First-principles data

Calculations on a (001) slab of Mg5TiIr6 (Immm) (13.0 Å thick layer) with HISS yield a calculated bandgap of 0.0 eV.

Calculations on Sr2SnS3 (C2/c) with HISS yield a calculated bandgap of 2.6 eV.

With HSE06, we obtain for the (110) surface of CaTi2Ir3 (P4/mmm) (8.6 Å film) a calculated bandgap of 0.0 eV.

With HSE06, we obtain for a (110) slab of TiMoGe4 (F222) (6.4 Å thick layer) a calculated bandgap of 0.0 eV.

Calculations on Cu2SeTe (I-42d) with r2SCAN yield a calculated bandgap of 0.0 eV.

With PBEsol, we obtain for CdZnSnPbAs4 (I-4) a calculated bandgap of 0.0 eV.

With HSE06, we obtain for a (100) slab of Si2GeSn (Ama2) (slab thickness 6.0 Å, H-passivated) a calculated bandgap of 1.9 eV.

With HSE06, we obtain for In6Ga2PtO8 (Fm-3m) a calculated bandgap of 1.6 eV.

With PBEsol, we obtain for Cr2TaNbC4 (R-3m) a calculated bandgap of 0.0 eV.

Calculations on the (001) surface of Ag4Zn2Ga5 (C2/m) (6.3 Å film) with PBEsol yield a calculated bandgap of 0.0 eV.

Calculations on Fe2Co2Ni (I4mm) with HSEsol yield a calculated bandgap of 0.0 eV.

Calculations on SnSSe (Pccm) with r2SCAN+D3(BJ) yield a calculated bandgap of 1.9 eV. In the lab, SnSSe (alloy, P-3m1) shows a band gap of 1.59 eV (nanostructure, diffuse reflectance).

Calculations on a (100) slab of ScTiIr (Pnma) (9.7 Å thick layer) with HSE12s yield a calculated bandgap of 0.0 eV.

Calculations on U4ReOsAl6 (P-3m1) with rVV10 yield a calculated bandgap of 0.0 eV.

Calculations on a (111) slab of HoIn3 (Pm-3m) (5.3 Å thick layer) with BEEF-vdW yield a calculated bandgap of 0.0 eV.

With HSE06, we obtain for Sr4SiGeO8 (Cmmm) a calculated bandgap of 5.2 eV.

With HSE06, we obtain for a (110) slab of Ti5In4Al (P4/mmm) (8.3 Å thick layer) a calculated bandgap of 0.0 eV.

With PBEsol, we obtain for MoAsP (P1) a calculated bandgap of 0.0 eV.

Calculations on Cu7Ge (Immm) with WC yield a calculated bandgap of 0.0 eV.

Calculations on a (100) slab of UOSe (P4/nmm) (7.6 Å thick layer) with PBEsol+SOC (remark: doubtful) yield a calculated bandgap of 0.0 eV.

With PBEsol+DMFT, we obtain for a (110) slab of TaNb4CN4 (I4mm) (4.4 Å thick layer) a calculated bandgap of 0.0 eV.

With r2SCAN+rVV10, we obtain for a (110) slab of Zr2Co2Sn (Cmmm) (14.9 Å thick layer) a calculated bandgap of 0.0 eV.

Calculations on MgZn3Si4N8 (C2) with HSE06 yield a calculated bandgap of 4.5 eV.

Calculations on Sc2TlInSe4 (P2/m) with optB86b-vdW yield a calculated bandgap of 0.4 eV.

With rev-vdW-DF2, we obtain for Mg2HgHf3Ti3Ag3 (Cmm2) a calculated bandgap of 0.0 eV.

With PBEsol, we obtain for a (100)-cut slab of HfTiV2O8 (around 10 Å in thickness, indices relative to the ordered structure's axes, outermost O exchanged for Se) a calculated bandgap of 0.0 eV.

Calculations on a freestanding sheet of MoVSeTe3 (C2/m) (3 layers thick) with HSE06 yield a calculated bandgap of 0.0 eV.

With HSE06, we obtain for Al5P2Sb3 (Imm2) a calculated bandgap of 1.0 eV.

With HSE06, we obtain for a (10-10) slab of TiNiSi (P-62m) (5.2 Å thick layer) a calculated bandgap of 0.0 eV.

With r2SCAN+D3(BJ), we obtain for Po2Bi2S (R-3m) a calculated bandgap of 0.2 eV.

Calculations on a (111) slab of Ti6Ga2C (Fm-3m) (14.0 Å thick layer) with PBEsol yield a calculated bandgap of 0.0 eV.

With r2SCAN, we obtain for B5PAs3Sb (R3m) a calculated bandgap of 0.6 eV.